Calculated properties

Ag₃PO₄ [#218], +0.8% uniaxial strain along [001] by r²SCAN -> atomic volume 13.6 A^3/atom [experiment: unstrained Ag3PO4 (P-43n): volume = 13.68 Å³/atom (diffraction)]
V₃Rh₃Co₂ [#71], at 4 GPa by GGA-PBEsol -> magnetic moment per atom 0.08 μB/atom
CoPd [Pmma], -3% biaxial strain in the (001) plane by MS2 -> magnetic moment per atom 1.14 μB/atom [experiment: unstrained CoPd (alloy, Fm-3m): saturation moment per atom = 1.165 μB (magnetic induction)]
FeGe₂C₆P₆ [#162] by r2SCAN+rVV10 (remark: without LO-TO splitting) -> highest optical phonon frequency at Γ 1285 cm^-1
CuZnAs [#186], -4.5% biaxial strain in the (11-20) plane by DFT-LDA -> calculated energy gap 0.00 eV
Au₂CuAlTe₄ [#39] by r²SCAN -> atomic volume 28.6 A^3/atom
Mg₂TaPt₄Si₃ [#115] by r²SCAN -> ρ 10.76 g/cc, mean nearest-neighbour distance 2.528 Å, lattice parameter along the a axis 3.956 Å, lattice parameter c 10.79 Å, Mg-site bond length averaged over the 16 nearest neighbours 3.185 Å
Mg₄ZnSeTe₄ [#8], +1.5% biaxial strain in the (001) plane by HSE -> lattice parameter along the a axis 14.98 Å, unit cell dimension b 4.516 Å, lattice parameter c 10.87 Å, ρ 3.947 g/cc, mean nearest-neighbour distance 2.682 Å, shortest bond length from Zn to its first coordination sphere 2.504 Å
Y₃AgPd₂Si₂Ge [#38], +2% uniaxial strain along [100] by LAK -> DOS within ~0.2 eV of EF 0.538 states/eV per atom
GeSe [#194], at 2 GPa by GGA-PBEsol -> atomic volume 21.1 A^3/atom [experiment: GeSe (Pnma) at ambient pressure: volume = 22.57 Å³/atom (diffraction)]
PtCu₅Al₄ [#156], -2.4% biaxial strain in the (0001) plane by r2SCAN+D3(BJ)-ATM+SOC -> calculated energy gap 0.00 eV
NaBaZnBi [F-43m] by MACE-MPA-0 (machine-learned potential) -> lowest optical phonon frequency at Γ (imaginary shown as negative) 62.36 cm^-1